First-principles data

Crystal, Space group, Case, Theory, Remark, Formation enthalpy [eV/atom], experiment
TiRe2, "P63/mmc, No. 194", -, GGA-PBEsol, -, -0.2, -
ordered MgSn0.5Si0.5N2, "Pc, No. 7", -, GGA-PBEsol, -, -0.8, -
ordered InTe0.5Se0.25S0.25, "Cm, No. 8", -, PBE+D3(BJ), -, -0.4, -
L12 Fe3Pt, Pm-3m, -, r²SCAN, doubtful: it includes the strain energy of another functional's geometry, -0.2, -
In2TeSe, R3m, "sheet, 1 layer", DFT-LDA, -, -0.3, -
Cu2TlSe2, "I4/mmm, No. 139", -, PET-MAD-S 1.6 (machine-learned potential), -, -0.3, "formation enthalpy -118.6 kJ/mol (298 K, EMF of cells with a Cu+ solid electrolyte)"
ordered Mg0.25Zn0.75O, "Pm, No. 6", -, r²SCAN, -, -2.0, -
Hf3Rh3Si2Ge, "P-6, No. 174", -, GGA-PBE, -, -1.0, -
Na4Ta2NbBiO12, I4/mmm, -, GGA-PBEsol, doubtful: it includes the strain energy of another functional's geometry, -2.3, -
FePt2Ni, Pmmm, -, PET-OMat-S (machine-learned potential), -, -0.2, -
HfZr3TiN5, Imm2, -, RPBE, -, -1.7, -
ordered In0.8Al0.2P0.6Sb0.4, "R3m, No. 160", -, DFT-LDA, doubtful: it includes the strain energy of another functional's geometry, -0.2, -
Ti3NbN4, "P4/mmm, No. 123", -, GGA-PBE, -, -1.5, -
GdGaO3, C2/m, -, SevenNet-0 (machine-learned potential), -, -2.7, -
TiNbC, "P3m1, No. 156", -, PET-MAD-S 1.6 (machine-learned potential), -, -0.7, -
In3As2Sb, "I-4m2, No. 119", -, DFT-LDA, doubtful: it includes the strain energy of another functional's geometry, -0.2, -
GeSSe, "P3m1, No. 156", "free-standing 2D crystal, 1 layer", TPSS, doubtful: it includes the strain energy of another functional's geometry, -0.2, -
ordered CdSe0.5Te0.5, "P3m1, No. 156", -, MACE-MPA-0 (machine-learned potential), -, -0.5, -
ZrVP, "Pnma, No. 62", -, DFT-LDA, doubtful: it includes the strain energy of another functional's geometry, -1.2, -
Hf3TaSe8, C2/m, "sheet, 1 layer", DFT-LDA, doubtful: it includes the strain energy of another functional's geometry, -1.1, -
ordered W0.5Mo0.5Ge0.5Si1.5, "Amm2, No. 38", -, RPBE, doubtful: it includes the strain energy of another functional's geometry, -0.2, -
Sb2SeTe2, "R3m, No. 160", -, DFT-LDA, doubtful: it includes the strain energy of another functional's geometry, -0.1, -
cubic NbC, -, -, GGA-PBEsol, -, -0.6, formation enthalpy -138.9 kJ/mol (298 K)
FeB4, Pnnm, -, DFT-LDA, -, -0.2, -
BaSrScTaO6, "F-43m, No. 216", -, SevenNet-l3i5 (machine-learned potential), -, -3.2, -
PtSeTe, "P3m1, No. 156", "free-standing 2D crystal, 1 layer", GGA-PBE, doubtful: it includes the strain energy of another functional's geometry, -0.3, -
WCTe, "Cmc21, No. 36", "free-standing 2D crystal, 1 layer", DFT-LDA, doubtful: it includes the strain energy of another functional's geometry, 0.6, -
ordered Hf0.5Ti0.5O2, "C2/m, No. 12", -, GGA-PBEsol, -, -3.4, "HfTiO4 (orthorhombic alpha-PbO2 type, disordered, Pbcn): formation enthalpy -2034 kJ/mol, or -3.513 eV/atom (powder, 298 K, oxide-melt solution calorimetry with tabulated oxide enthalpies)"
Td-WSe2, Pmn21, "sheet, 1 layer", PET-OMat-S+D3(BJ) (machine-learned potential), -, -0.3, -
ordered NiGe0.5Si0.5, "Pmc21, No. 26", -, GGA-PBEsol, -, -0.5, -
TiSi, "Cmmm, No. 65", -, GGA-PBE, -, -0.5, "TiSi (Pnma): formation enthalpy -39.2 kcal/mol, or -0.85 eV/atom (298 K)"
AlBAsSb, "R3m, No. 160", -, GGA-PBE, -, 0.3, -